Simulation summary

MgZnO2 (P3m1), (11-20) surface, 8.2 Å film | revPBE | ionization energy: 5.6 eV
K-Hg compound KHg2 (Imma, orthorhombic), Na incorporated on the K sublattice (Na(K)), 1 in 8 | r2SCAN | lattice constant a: 5.196 Å | lattice constant b: 7.895 Å | lattice constant c: 8.991 Å | mean distance from the doped site to its 16 nearest neighbours: 3.750 Å | change in volume per atom: -2.458 %
titanium aluminum silicide Ti4AlSi3 (Pm, monoclinic) | SevenNet-0 (machine-learned potential) | bulk modulus: 130 GPa
ordered Mg0.4Zn0.6O (R3m, rhombohedral), neutral native Mg interstitial (Mg(i)), 30-atom cell | PW91 | calculated widest gap near the Fermi level: 0.647 eV | calculated gap between filled and empty levels: 0.647 eV; vs experiment: Mg0.4Zn0.6O (alloy, wurtzite, P63mc): optical gap 4.35 eV (film, 298 K, approximate, excitonic absorption edge, barrier layers, optical transmittance)
Ca2NH (calcium nitride hydride) (P-3m1, trigonal), (10-10) face, 12.0 Å film | vdW-DF-C09 | ionization energy: 1.4 eV
gadolinium zinc silicide GdZnSi (P-6m2, hexagonal) | PBEsol | density of states within about 0.2 eV of the Fermi level: 0.472 states/eV per atom | mean Fermi velocity: 4.714 10⁵ m/s | spin polarisation near the Fermi level: -21.17 % | largest spin moment on one atom: 6.869 μB
ordered AlP0.5As0.5 (Pmc2_1, orthorhombic) | PBE | calculated band gap: 1.7 eV
NbGe2 (niobium digermanide) (I4/mmm, tetragonal), (001) face, 12.7 Å film | PBEsol | mean distance to the nearest neighbour: 2.668 Å | distance between the film's outermost nuclei: 10.84 Å | shortest distance between two atoms: 2.617 Å
epsilon-cobalt monosilicide, (001) face, 13.3 Å film | PBE | surface energy: 1.9 J/m²
AgCl (P63mc), (10-10) surface, 10.9 Å film | HSE06@PBE | electron affinity: 4.7 eV; vs experiment: AgCl (Fm-3m): electron affinity 3 eV
Pd-Hf compound PdHf2 (Fm-3m, cubic), neutral O interstitial defect (O(i)), 24-atom cell | r²SCAN+D3(BJ) | density of states within about 0.4 eV of the Fermi level: 1.098 states/eV per atom
Si5C3SnGe (Cm) | GFN1-xTB (tight binding) | transverse speed of sound in a polycrystal: 3.644 km/s | elastic Debye temperature: 485.4 K
titanium tantalum carbide TiTa3C3 (R3m, rhombohedral), (11-20) face, 6.1 Å film | PBE (remark: doubtful: it includes the strain energy of another functional's geometry) | surface energy: 3.6 J/m²
InP (indium(III) phosphide) | MACE-MPA-0 (machine-learned potential) | bulk modulus: 69 GPa; vs experiment: bulk modulus 71 GPa (from measured elastic constants)
Sb3GaSe4Te2, Br substituting for Se (site 1 of 4) in a sheet, 1 in 8 | HSE06 | calculated gap between filled and empty levels: 0.000 eV
VMoCo2Si2 (Pmn21), (100) surface, 7.1 Å film | PBEsol | density of states within about 0.2 eV of the Fermi level: 1.054 states/eV per atom